Calculated properties

KTaO₃ (potassium tantalate) in Pm3̄m, No. 221, started as P4mm; DD-r2SCANH; calculated lowest direct bandgap 4.669 eV; vs expt.: smallest direct gap 4.35 eV (single crystal, spectroscopic ellipsometry)
Nb₃Co₂Cu in P4/mmm, No. 123; HSE06; softest optical mode frequency at q = 0 (negative if unstable) 85.19 cm⁻¹
ZnAl₂O₄ (zinc aluminate) in I4₁/amd, No. 141, on the lattice of ZnV2O4; HSE06; calculated bandgap energy 5.27 eV
CoFe₇ in Fm3̄m, No. 225; r2SCAN (remark: doubtful); C11 53.03 GPa; C12 241.2 GPa; C44 -4.26 GPa
CaAgZnSi₂ in C2, No. 5; SCAN+rVV10; average DOS within approximately ±0.4 eV of the Fermi level 0.199 states/eV per atom
Tl₂PbBr₄ in C2/m, No. 12; r2SCAN; directional harmonic mean hole mass ⟨1/m_h*⟩⁻¹ 0.473 mₑ
Sb₂AlP₂As in I4/mmm, No. 139; optB88-vdW; calculated bandgap energy 0.00 eV
Hg₃WN₄ in I4̄2m, No. 121, -1% uniaxial strain along [001]; MACE-MPA-0 (machine-learned potential); strain energy per atom 0.251 meV per atom; uniaxial normal stress (compression negative) -0.498 GPa
W₂GaC in P6₃/mmc, No. 194; SevenNet-0 (machine-learned potential); softest optical mode frequency at q = 0 (negative if unstable) 27.00 cm⁻¹
CsPbInBr₅Cl in P1, No. 1, at 1.5 GPa; PBEsol; directional harmonic mean hole mass ⟨1/m_h*⟩⁻¹ 1.406 mₑ
Os₄FeGa₅ in P4/mmm, No. 123, +1.6% biaxial strain in the (110) plane; PBEsol (remark: doubtful); strain energy per atom 8.439 meV per atom
Al2GeS in I-42d; MACE-MPA-0 (machine-learned potential); atomic volume 22.3 Å³ per atom
Ga₇N₃As₃Sb in Imm2, No. 44, -1% uniaxial strain along [100]; PET-MAD-S 1.6 (machine-learned potential); atomic volume 17.8 Å³ per atom
HfZrGeSe₆ in P3m1, No. 156; PBEsol; atomic volume 21.4 Å³ per atom
LuZrBi in P4/nmm, No. 129; r2SCAN; formation energy per atom -0.59 eV/atom
TlBi₂ in P6/mmm, No. 191; r2SCAN; calculated bandgap energy 0.00 eV; vs expt.: band gap 0 eV (a metal, no gap)